[DFT-PBEsol] Sc2GaN3 (Immm), +2.4% uniaxial strain along [100]: volume = 11 Å³ per atom
[DFT-r2SCAN] Cu2ZnGeTe4 (I-4), -0.8% biaxial strain in the (001) plane: volume = 27 Å³ per atom
[PET-OMat-S (machine-learned potential)] IrAgCd4Al2 (R3m), at 5 GPa: volume = 19 Å³ per atom
[DFT-r2SCAN] HfN3W2 (I4/mmm, #139): volume = 11 Å³ per atom
[DFT-PBE] InTi (P4/mmm, #123): volume = 19 Å³ per atom
[PET-OMat-S (machine-learned potential)] Ca2O6SnTa (P4/mmm, #123), under an applied pressure of 5 GPa: volume = 13 Å³ per atom
[MACE-MPA-0 (machine-learned potential)] F6Li3Mo (Fm-3m, #225), under an applied pressure of 15 GPa: volume = 11 Å³ per atom
[SevenNet-l3i5 (machine-learned potential)] MnSi (P6_3/mmc, #194), from an initial WZ structure: volume = 17 Å³ per atom; vs observed: MnSi (P213): volume = 11.84 Å³/atom (diffraction)
[PET-MAD-S 1.6 (machine-learned potential)] TiWSi4 (Amm2), -1% uniaxial strain along [100]: volume = 14 Å³ per atom
[DFT-PBE] O4ScTa (P2_1, #4): volume = 11 Å³ per atom
[DFT-PBEsol] FeGaO3 (R32, #155) (remark: not the ground state): volume = 10 Å³ per atom
[DFT-r2SCAN] Cd3SeTe2 (P3m1): volume = 33 Å³ per atom
[DFT-r2SCAN] C2VW (Pmm2, #25), (100) plane strained biaxially by -2.25%: volume = 10 Å³ per atom
[DFT-PBE] Ta2O5 (Pmmn), -0.5% biaxial strain in the (001) plane: volume = 14 Å³ per atom; vs observed: unstrained Ta2O5 (Pmmm): volume = 12.73 Å³/atom (diffraction)
[PET-OMAD-S (machine-learned potential)] N2NbTa (Imm2, #44): volume = 11 Å³ per atom
[MEAM (force field)] MnFe2 (C2/m), -0.75% biaxial strain in the (001) plane: volume = 12 Å³ per atom